1. Fe5Si3 (Pbam): r²SCAN modulus of elasticity in shear 64 GPa, E 169 GPa [lab value: Fe5Si3 (P63/mcm): Young's modulus = 225 GPa (polycrystal, 273 K, flexural resonance)]
2. orthorhombic KMnCl$_{3}$ (potassium manganese trichloride) (Pnma, no. 62): r²SCAN+U+rVV10 magnetization M 0.0 μ_B/atom
3. Gd2HfO5 (Cmcm): r²SCAN enthalpy of formation -3.7 eV atom⁻¹
4. cattierite (cobalt disulphide), j: 0.44, double counting: fixed, bands: r2scan, kelvin: 600: r²SCAN+DMFT at 600 K with J = 0.44 eV and a fixed double counting, paramagnetic charge gap of the paramagnetic DMFT solution 0.0 eV, largest long-time local moment (z component, paramagnetic DMFT) 0.55 μ_B, largest unscreened (instantaneous) local moment along one axis within DMFT 1.34 μ_B [lab value: CoS2 (Pa-3): band gap = 0 eV (a metal, no gap)]